Simulation summary

Y2IrIn (space group P4/mmm), (110) surface, 12.1 Å film
functional: BEEF-vdW
WF: 3.64 eV

Mg2Cd3S3Se2 (space group R3m, No. 160), (11-20)-oriented surface, 8.3 Å film
functional: DFT-r2SCAN
electron affinity (EA): 3.83 eV

W-Rh compound WRh2 (space group I41/amd, No. 141)
functional: DFT-PBEsol
elastic modulus C33: 482.9 GPa
elastic modulus C44: 208.6 GPa
Hill-averaged Poisson ratio: 0.271
longitudinal sound speed in the polycrystalline material: 5.957 km/s
aggregate shear-wave velocity VS: 3.340 km/s
Debye temperature from elastic constants: 457.9 K

YHfGe (space group P4/nmm), neutral Y-on-Hf antisite, 24-atom cell
functional: r²SCAN+SOC
D(E) averaged from about 0.4 eV below to about 0.4 eV above EF: 0.695 states/eV per atom

CdTe (space group Pnma), (110) surface, 7.9 Å film
functional: v2-sregTM
electron affinity (EA): 3.70 eV
observed: CdTe (F-43m): electron affinity 4.28 eV

hexagonal GaTe (space group P63/mmc, No. 194), Lu_Te center, 6.25% Lu
functional: r²SCAN+D3(BJ)
lattice parameter a: 4.046 Å
cell length c: 16.53 Å
⟨d⟩ from the doped site to its 3 NNs: 2.897 Å
relative change in mean atomic volume: -3.865 %

Zr-Al-Sn compound Zr5AlSn3 (space group P63/mcm, No. 193), Pb_Al center, 1 in 4
functional: DFT-HSE06
substitution energy E_sub: 0.76 eV

Hf-Zr-Co-Ni compound HfZrCoNi (space group Amm2, No. 38), (110)-oriented surface, 5.0 Å film
functional: DFT-r2SCAN
average nearest-neighbour interatomic distance: 2.450 Å
extent of the slab's atomic coordinates along the surface normal: 3.623 Å
shortest interatomic distance d_min: 2.403 Å

Lu-Rh-Sn compound LuRhSn (space group P31m, No. 157), Cu_Rh center (next to 6 Lu and 3 Sn), 1 in 9
functional: r²SCAN+SOC
remark: doubtful: it includes the strain energy of another functional's geometry
substitution energy E_sub: 0.93 eV

BeZn5S3Se3 (space group Cm)
functional: DFT-HSE06
lattice parameter a: 16.86 Å
lattice constant b: 3.864 Å
cell length c: 7.741 Å

Au-Ag compound Au3Ag (space group Cmmm, No. 65), Li_Ag center, 1 in 8
functional: DFT (LDA)
D(E) averaged from about 0.4 eV below to about 0.4 eV above EF: 0.270 states/eV per atom

titanium gallium carbide Ti6Ga2C (space group Fm-3m, No. 225), (111)-oriented surface, 18.7 Å film
functional: DFT-r2SCAN
remark: doubtful: it includes the strain energy of another functional's geometry
surface energy γ: 1.82 J/m²

Rb2TeBr4I2 (space group I4/m, No. 87), (101)-oriented surface, 6.4 Å film
functional: BEEF-vdW
valence band maximum below the vacuum level: 6.38 eV

MgZnSi2N4 (space group I-4, No. 82)
functional: RPA@r²SCAN
ΔE_mix vs. I-42d ZnSiN2 and I-42d MgSiN2: -1.907 meV/atom

CaMgAu2 (space group P4/mmm), (110) surface, 9.7 Å film
functional: DFT-r2SCAN
surface energy γ: 0.70 J/m²

ZrTeS4, neutral Zr-on-Te antisite in a sheet, 36-atom cell
functional: DFT-PBEsol
electron affinity (EA): 4.86 eV

indium aluminum antimonide In5Al3Sb8 (space group Amm2, No. 38), Ge_Sb center (site 4 of 6), 1 in 16
functional: DFT-HSE06
remark: doubtful: it includes the strain energy of another functional's geometry
substitution energy E_sub: 1.16 eV

chalcopyrite ZnSiAs2, In_Si center, 1 in 8
functional: DFT-PBEsol
substitution energy E_sub: 0.59 eV

LaRh6In5 (space group Cmmm), (010) surface, 20.4 Å film
functional: HISS
WF: 4.57 eV

Hf6ZrC3N4 (space group C2/m, No. 12)
functional: vdW-DF2
D(E) averaged from about 0.4 eV below to about 0.4 eV above EF: 0.212 states/eV per atom

copper gallium telluride CuGa2Te4 (space group I-42m, No. 121)
functional: N12
D(E) averaged from about 0.4 eV below to about 0.4 eV above EF: 0.438 states/eV per atom

strontium magnesium gold germanide Sr2MgAu4Ge3 (space group C222, No. 21), Sn_Ge center (4-fold site), 1 in 9
functional: MACE-MPA-0 (machine-learned potential)
substitution energy E_sub: -0.31 eV

lead mercury sulfide Pb2HgS3 (space group C2/m, No. 12), (100)-oriented surface, 6.0 Å film
functional: r²SCAN+SOC
surface energy γ: 0.51 J/m²

Ca2Cu2Sn (space group C2/c)
functional: r²SCAN+rVV10
D(E) averaged from about 0.2 eV below to about 0.2 eV above EF: 0.305 states/eV per atom

zirconium niobium carbide ZrNb3C3 (space group R3m, No. 160)
functional: DFT-PBEsol
heat of formation: -0.60 eV per atom

Ti-Rh-Cu compound Ti6RhCu (space group Fmmm, No. 69), Ni_Cu center, 1 in 4
functional: optB88-vdW
remark: doubtful: it includes the strain energy of another functional's geometry
substitution energy E_sub: -0.57 eV

Ba-Al-Sn compound BaAl2Sn2 (space group I4/mmm, No. 139), neutral Sn_Al center, 25-atom cell
functional: DFT-r2SCAN
D(E) averaged from about 0.4 eV below to about 0.4 eV above EF: 0.330 states/eV per atom

La-Ir-Pd-Sn compound La3IrPd2Sn3 (space group P-62m, No. 189), (10-10)-oriented surface, 6.5 Å film
functional: DFT-HSE06
D(E) averaged from about 0.2 eV below to about 0.2 eV above EF: 0.358 states/eV per atom

hafnium tungsten titanium oxide Hf2WTiO8 (space group Cmm2, No. 35)
functional: PET-OMat-S (machine-learned potential)
remark: without LO-TO splitting
ω_max(Γ): 760 cm⁻¹

calcium chromium nitride Ca3CrN3 (space group Cmcm, No. 63), (001)-oriented surface, 7.5 Å film
functional: DFT-HSE06
computed energy gap: 1.23 eV

chromium germanide Cr3Ge (space group Pm-3n, No. 223), Sb_Ge center, 1 in 8
functional: DFT-r2SCAN
substitution energy E_sub: 1.52 eV

lanthanum ruthenium nickel silicide La2RuNi3Si4 (space group P-4m2, No. 115), Cu_Ru center, 1 in 4
functional: AM05
D(E) averaged from about 0.4 eV below to about 0.4 eV above EF: 0.542 states/eV per atom